Simulation summary

## Fe3 Ni1 Pt2 (space group C2/m)
PBEsol results
N(E) within ~0.2 eV of EF: 0.689 states/eV per atom
spin polarization P close to the Fermi level: -47.64 %
largest single-site spin moment (m_max): 2.821 μ_B

## C1 Cr4 N1 Zn2 (space group P-3m1)
PET-OMat-S (machine-learned potential) results
average volume per atom: 11.1 Å3/atom

## Co1 In5 Y1 (space group P4/mmm)
PBEsol results
N(E) within ~0.2 eV of EF: 0.344 states/eV per atom

## LaMnSiN (space group P4/nmm)
r²SCAN results
remark: doubtful
modulus of rigidity (Hill average): 65.62 GPa
VRH-averaged elastic modulus E: 164.9 GPa
c11: 157.8 GPa
c12: 82.05 GPa
c13: 75.98 GPa
c33: 248.8 GPa

## Ag2 Bi3 In1 (space group Amm2)
r²SCAN results
a-axis length: 3.445 Å
lattice parameter b: 5.091 Å
cell parameter along the c axis: 18.24 Å
crystallographic density Dx: 9.941 g cm⁻³
mean nearest-neighbor separation: 2.992 Å
minimum first-shell coordination distance d_min of Bi: 3.040 Å

## BiHBrI (space group P3m1)
HSE06+D3(BJ) results
theoretical lowest direct bandgap: 1.555 eV

## arsenopyrite-type rhodium diantimonide, -2.4% uniaxial strain along [100]
PET-MAD-S 1.6 (machine-learned potential) results
average volume per atom: 22.0 Å3/atom
experiment: unstrained RhSb2 (P21/c): volume 21.58 Å³/atom (diffraction)

## C5 Ge6 Si5 (space group Cm), at 4 GPa
PBEsol results
distance from Si to its farthest first-shell neighbor: 1.934 Å
ΔV/V0: -3.498 %